{"formula": "L11 CuNi", "xc": "LDA", "average Fermi velocity [10⁵ m/s]": 3.554}
{"formula": "GeSi4C", "sg": "P3m1", "case": "(11-20) surface, 3.6 Å film", "xc": "PBEsol", "surface energy [J/m2]": 0.70}
{"formula": "SnGe5", "sg": "P3m1", "case": "neutral Ge-site vacancy (site 5 of 5), 24-atom cell", "xc": "LDA", "N(E) within ~0.4 eV of E_F [states/eV per atom]": 0.229}
{"formula": "Al2InP3", "sg": "P3m1", "case": "(11-20) surface plane, 8.0 Å film", "xc": "r²SCAN", "average nearest-neighbor distance [angstrom]": 2.362, "separation of the film's two opposite outermost atomic planes [angstrom]": 6.762, "minimum distance between any two atoms [angstrom]": 2.306}
{"formula": "1T-Nb2CS2", "sg": "P-3m1", "case": "sheet, 1 layer", "xc": "LDA", "enthalpy of formation [eV per atom]": -1.05}
{"formula": "ScYB2O6", "sg": "R-3", "case": "neutral Y-site vacancy, 40-atom cell", "xc": "WC", "total magnetic moment per cell [Bohr magnetons]": 3, "highest spin magnetic moment among all atomic sites [Bohr magnetons]": 0.299}
{"formula": "TiTaSi2", "sg": "Cmmm", "case": "(010) surface plane, 11.1 Å film", "xc": "MACE-MPA-0 (machine-learned potential)", "surface energy [J/m2]": 1.27}
{"formula": "TaSTe", "sg": "I-4m2", "case": "neutral S-site vacancy, 24-atom cell", "xc": "r²SCAN", "avg. 1NN radial relaxation around the defect (+ outward, − inward) [angstrom]": -0.058, "maximum host-atom displacement [angstrom]": 0.137}
{"formula": "Ir3Ru7", "sg": "P3m1", "xc": "MACE-MPA-0 (machine-learned potential)", "bulk modulus K [GPa]": 379}
{"formula": "NbCuO3", "sg": "R-3c", "case": "(11-20) surface plane, 10.3 Å film", "xc": "PBEsol", "theoretical band gap [eV]": 0.90, "experiment": "bulk NbCuO3 (C2/m): optical gap 2.0 eV (at an unstated temperature)"}
{"formula": "GeSiO4", "sg": "Pmn21", "case": "(100) surface plane, 8.4 Å film", "xc": "PBEsol", "theoretical minimum direct band gap [eV]": 1.166}
{"formula": "GaCo2As", "sg": "P21", "case": "(001) surface plane, 9.4 Å film", "xc": "PBE", "average nearest-neighbor distance [angstrom]": 2.348, "separation of the film's two opposite outermost atomic planes [angstrom]": 7.969, "minimum distance between any two atoms [angstrom]": 2.306}
{"formula": "B3 aluminum antimonide", "xc": "PBE", "unit-cell parameter a [angstrom]": 6.218, "crystallographic density D_x [g/cm3]": 4.109, "average nearest-neighbor distance [angstrom]": 2.693, "mean separation ⟨d⟩ between antimony and its 4 closest neighbors [angstrom]": 2.693, "experiment": "a = 6.136 Å (sphalerite, 298 K), density 4.218 g/cm³ (sphalerite)"}
{"formula": "aluminum nitride", "sg": "Fm-3m", "case": "Sn atom occupying an Al lattice site, 1 in 16", "xc": "PBE", "remark": "doubtful: the moment doesn't fit the electron count, so bands are partly filled on this k-mesh", "total magnetic moment per cell [Bohr magnetons]": 0.594, "highest spin magnetic moment among all atomic sites [Bohr magnetons]": 0.120}
{"formula": "AgAu2Pt3", "sg": "Amm2", "case": "neutral Au-site vacancy (site 1 of 2), 36-atom cell, from the pure elements", "xc": "PBEsol", "ΔE_f [eV]": 0.79}
{"formula": "GaBP2", "sg": "R3m", "xc": "LDA", "cell volume per atom [Å3/atom]": 15.3}
{"formula": "Zn3HgCdS5", "sg": "R3m", "xc": "PBEsol", "bulk modulus K [GPa]": 69}
{"formula": "In3Ag5", "sg": "P-3m1", "case": "(11-20) surface plane, 6.2 Å film", "xc": "PET-OMat-S (machine-learned potential)", "surface energy [J/m2]": 0.51}
{"formula": "Zr3HfN4", "sg": "Imm2", "case": "Cl atom occupying a N lattice site (next to 2 Hf and 4 Zr), 12.5% Cl", "xc": "LDA", "N(E) within ~0.4 eV of E_F [states/eV per atom]": 0.340}
{"formula": "SnTiSe4", "sg": "P2/m", "case": "sheet, 4 layers", "xc": "rVV10", "work function φ [eV]": 5.83}
{"formula": "theta-tantalum nitride", "sg": "P-6m2", "case": "(11-20) surface plane, 7.3 Å film", "xc": "r²SCAN", "work function φ [eV]": 4.56, "experiment": "TaN (phase not stated): work function 4.3 eV (film, approximate, gate metal)"}
{"formula": "Ti2SiGeN4O2", "sg": "P1", "xc": "revPBE", "remark": "doubtful", "orientationally averaged effective hole mass (harmonic average) [m_e]": 1.835}
{"formula": "indium arsenide", "case": "(110) film, about 9 Å thick", "xc": "PBE", "CBM depth below vacuum [eV]": 4.02}
{"formula": "In2PSb", "sg": "R3m", "case": "(11-20) surface plane, 4.4 Å film", "xc": "PBE", "average nearest-neighbor distance [angstrom]": 2.603, "separation of the film's two opposite outermost atomic planes [angstrom]": 3.204, "minimum distance between any two atoms [angstrom]": 2.522}